Ag3GeF7 in Cm
functional: DFT-r2SCAN
volume per atom: 13.9 Å^3/atom

ZnInAsSe in R3m
functional: r2SCAN+rVV10
volume per atom: 25.5 Å^3/atom

PrPO4 in P2_1/c
functional: DFT-r2SCAN
volume per atom: 12.5 Å^3/atom
measured: volume 12.30 Å³/atom (diffraction)

Ca3AlAs3 in Pnma
functional: DFT-r2SCAN
volume per atom: 24.6 Å^3/atom